Simulation summary

## trigonal InBP2 [P3m1, No. 156]
DFT-PBEsol results
average DOS within approximately ±0.2 eV of the Fermi level: 0.141 states/eV per atom

## rhombohedral TiCr3S6 [R3, No. 146]
DFT-r2SCAN results
remark: doubtful
formation enthalpy: -1.2 eV atom⁻¹

## monoclinic ordered Hf0.75Zr0.25S2 [C2/m, No. 12], uniaxial [001] strain of +0.8%
PBE+D3(BJ) results
a-axis lattice constant: 13.11 Å
length of lattice vector b: 3.609 Å
cell length c: 12.61 Å
D_calc: 5.614 g/cm3
mean nearest-neighbour distance: 2.544 Å
shortest S nearest-neighbour distance: 2.542 Å

## B2 CoTi [Pm-3m]
DFT-PBEsol results
remark: without LO-TO splitting
top zone-centre optical mode: 238 1/cm

## monoclinic nickel(II) tungstate [P2/c, No. 13], ε_biax = +0.75% in the (001) plane
DFT-r2SCAN results
net magnetization: 0.3 Bohr magnetons per atom

## zinc blende indium(III) nitride
DFT-HSE06 results
theoretical lowest direct band-gap energy E_dir: 0.383 eV
experiment: band gap = 0.61 eV (zincblende, direct)

## L12 VPt3, ε_biax = -0.5% in the (111) plane
DFT-r2SCAN results
net magnetization: 0.3 Bohr magnetons per atom
experiment: unstrained VPt3 (Pm-3m): saturation moment per atom = 0.025 μB (4.2 K, high-field magnetization to 150 kOe)

## PtCu6 [R-3m], -2% biaxial strain in the (0001) plane
PET-OMat-S (machine-learned potential) results
volume per atom: 12 Å3/atom

## zinc-blende SiGe [F-43m]
LAK results
volume per atom: 22 Å3/atom

## monoclinic Hf8C3N3 [Cm, No. 8], Cm ordered phase, 67% dissimilar pairs
SevenNet-0 (machine-learned potential) results
lowest q = 0 optical phonon frequency ν_opt (minus sign if imaginary): 72.58 1/cm

## cubic LiAgGa2 [Fm-3m, No. 225], cell parameters taken from LiPdGa2
SevenNet-l3i5 (machine-learned potential) results
remark: without LO-TO splitting
top zone-centre optical mode: 332 1/cm

## In2PN [P-4m2]
DFT-PBE results
D_calc: 5.471 g/cm3
mean nearest-neighbour distance: 2.326 Å
a-axis lattice constant: 3.896 Å
cell length c: 5.491 Å
average distance from the N site to its 4 nearest neighbors: 2.263 Å

## AgCuO [Cmcm], -3% biaxial strain in the (100) plane
DFT-PBEsol results
maximum first-shell bond length around oxygen: 1.815 Å
out-of-plane strain normal to (100): 3.388 %

## willemite-II trisilicon tetranitride [I-43d, No. 220]
DFT-PBEsol results
volume per atom: 10 Å3/atom
experiment: Si3N4 (P63/m): volume = 10.40 Å³/atom (295 K, diffraction)

## dyscrasite (Ag3Sb) [Pmm2, No. 25], uniaxial [001] strain of +1%
DFT-PBEsol results
volume per atom: 19 Å3/atom
experiment: unstrained Ag3Sb (Pmm2): volume = 18.93 Å³/atom (diffraction)

## MgSnS2, atomically thin sheet, +1% uniaxial strain along the shortest lattice vector
DFT-PBE results
remark: doubtful
CBM depth below vacuum: 4.7 eV

## monoclinic FeOsBi2I2 [P2/m, No. 10], ε_biax = +3% in the (100) plane
SevenNet-0 (machine-learned potential) results
volume per atom: 28 Å3/atom

## MgZn2O3 [Cc]
MACE-MPA-0 (machine-learned potential) results
volume per atom: 12 Å3/atom

## tetragonal Mo4FeCoB4 [P4/m, No. 83], ε_biax = +2% in the (110) plane
revPBE results
net magnetization: 0.2 Bohr magnetons per atom

## hexagonal ordered Hf0.5Ti0.5B2 [P6/mmm, No. 191], uniaxial [0001] strain of +3.6%
DFT-r2SCAN results
remark: without LO-TO splitting
top zone-centre optical mode: 881 1/cm

## TaC [F-43m], +6.75% shear strain between [001] and [110]
DFT-PBE results
remark: without LO-TO splitting
top zone-centre optical mode: 633 1/cm

## monoclinic Cr3Ag4CuO8 [P2, No. 3]
PBE+U results
largest single-site spin moment (m_max): 2.930 μB

## tetragonal zirconium oxide [P42/nmc, No. 137], ε_biax = -1.2% in the (001) plane
CHGNet 0.3.0 (machine-learned potential) results
strain energy: 4.066 meV atom⁻¹
⟨σ∥⟩ (tension positive): -4.998 GPa

## tetragonal KLaTi2O6 [P4/mmm, No. 123]
DFT-PBE results
formation enthalpy: -3.0 eV atom⁻¹

## monoclinic Mg2ScVO6 [Cc, No. 9]
DFT-PBE results
formation enthalpy: -2.7 eV atom⁻¹

## rhombohedral Si5Sn [R32, No. 155]
PET-MAD-S 1.6 (machine-learned potential) results
B0: 66 GPa

## orthorhombic ordered LiTa0.5Nb0.5O3 [Amm2, No. 38], at p = 5 GPa
DFT-PBEsol results
volume per atom: 13 Å3/atom

## tetragonal InYAl2N4 [P-42m, No. 111]
DFT-PBE results
theoretical electronic band gap: 1.3 eV

## orthorhombic ordered Sc0.6Al0.2Ga0.2N [Imm2, No. 44], ε_biax = +0.75% in the (010) plane
DFT-r2SCAN results
remark: without LO-TO splitting
top zone-centre optical mode: 685 1/cm

## trigonal Hg2Cd4Se3Te3 [P3m1, No. 156], cell parameters taken from Hg2Zn4Se3Te3
DFT-PBE results
theoretical electronic band gap: 0.0 eV

## monoclinic ordered Zr0.25Ti0.75O2 [Cm, No. 8]
DFT-PBEsol results
a-axis lattice constant: 10.55 Å
length of lattice vector b: 3.837 Å
cell length c: 7.649 Å
D_calc: 4.165 g/cm3
mean nearest-neighbour distance: 1.927 Å
β angle of the conventional unit cell: 110.9 °

## tetragonal AgIn [P4/mmm, No. 123], ε_biax = +3% in the (110) plane
DFT-r2SCAN results
volume per atom: 21 Å3/atom